[PBEsol] FH4P (P63mc), neutral H-site vacancy (V_H) (next to 1 P), supercell size: 36 atoms, reference: pure elements: formation energy = 1.68 eV
[LDA] NiZn, thin (110)-oriented layer, ≈12 Å thick, Zn → Li substitution at the outermost Zn sites (remark: doubtful): DOS near EF (about ±0.2 eV) = 0.501 states/eV per atom
[SevenNet-0 (machine-learned potential)] GeIrNiSi (Pmm2): average volume per atom = 13.8 Å3/atom
[HSE03] AsMgNa (P4/nmm), (001) slab, slab thickness = 7.2 Å: E_vac − E_CBM = 1.76 eV
[PBEsol] NbO4V (Imm2): unit-cell edge length a = 3.945 Å, unit-cell edge length b = 6.146 Å, cell length c = 8.684 Å, volumetric mass density = 3.278 g/cm^3, mean nearest-neighbour (NN) spacing = 1.858 Å, shortest interatomic distance d_min = 1.811 Å
[AM05] ordered Ge1.5Si1.5N4 (P-6), substitutional B on the Ge site (B_Ge), 1 of 6 replaced (remark: doubtful: the moment doesn't fit the electron count, so bands are partly filled on this k-mesh): total spin moment per cell = 0.836 Bohr magnetons, maximum atom-resolved spin moment = 0.216 Bohr magnetons
[PBEsol] LiAlO2 (P41212), (001) surface, 6.3 Å film: valence band maximum below the vacuum level = 6.37 eV
[PBEsol] Ni2GeSi (P21/m), (001) surface, 11.3 Å film: work function = 4.48 eV
[PBE] Fe2CoCu (Pmmm), (110) surface, 8.3 Å film: mean nearest-neighbour (NN) spacing = 2.461 Å, film thickness (nucleus to nucleus) = 6.385 Å, shortest interatomic distance d_min = 2.435 Å
[HSE06@PBE] LiNO2 (Imm2), (100) slab, slab thickness = 9.9 Å: theoretical energy gap = 4.55 eV
[r2SCAN+rVV10] NbMoS4 (P-6m2): DOS near EF (about ±0.4 eV) = 0.349 states/eV per atom
[r2SCAN0] Cs2MnTe2 (C2/c), substitutional Fe on the Mn site (Fe_Mn), 1 of 6 replaced: theoretical widest gap in the density of states around EF = 4.113 eV, theoretical HOMO-LUMO energy gap ΔEHL = 4.113 eV, total spin moment per cell = 1 Bohr magnetons, maximum atom-resolved spin moment = 4.503 Bohr magnetons
[HSE06@PBE] YAl2N3 (Cmc21), (110) surface, 5.0 Å film: theoretical min. direct gap = 2.687 eV
[r2SCAN] NaLi3F4 (Pm-3m): ε∞ (isotropic average) = 1.930, mean long-wavelength refractive index = 1.389, birefringence (ne − no) = 0.000
[GFN1-xTB (tight binding)] ordered Zr0.5Ti0.5Se1.5S0.5 (Amm2) (remark: doubtful: it relaxed to a cell whose proportions differ from the given one's by over 8%): average volume per atom = 22.5 Å3/atom
[LDA] wurtzite cadmium telluride (P63mc), (10-10) slab, slab thickness = 16.2 Å: E_vac − E_CBM = 4.63 eV [experimental value: CdTe (zinc blende, F-43m): electron affinity = 4.3 eV]
[r2SCAN+D4] Cd2MgO6Zn3 (P31m), (10-10) slab, slab thickness = 10.2 Å: valence band maximum below the vacuum level = 5.86 eV
[vdW-DF-cx] rock salt rubidium chloride, (001) slab, slab thickness = 9.8 Å: valence band maximum below the vacuum level = 5.81 eV
[PET-OMat-S (machine-learned potential)] Ni3Pd2 (C2/m): average volume per atom = 12.7 Å3/atom
[HSE03] cuprite cuprous oxide, (111) slab, slab thickness = 9.8 Å: theoretical energy gap = 1.63 eV [experimental value: bulk Cu2O (Pn-3m): band gap = 2.1 eV (direct)]
[LDA] Au2Ca2Pb (P4/mbm), (100) slab, slab thickness = 4.0 Å: work function = 3.28 eV
[r2SCAN] tungsten disulfide (P63/mmc), isolated sheet, 3 layers thick: E_vac − E_CBM = 4.05 eV [experimental value: WS2 (R3m): electron affinity = 3.62 eV (film, 1 layer, inverse photoemission with UPS)]
[HSE03] Bi5SbTe6 (P3m1), neutral Te-site vacancy (V_Te) (site 6 of 6), 36 atoms per supercell (remark: doubtful: the step to a band edge, which was taken from another method's bands, may not hold here): theoretical HOMO-LUMO energy gap ΔEHL = 0.100 eV
[PBEsol] thorium hexaboride (Pm-3m): average volume per atom = 9.7 Å3/atom [experimental value: volume = 9.80 Å³/atom (diffraction)]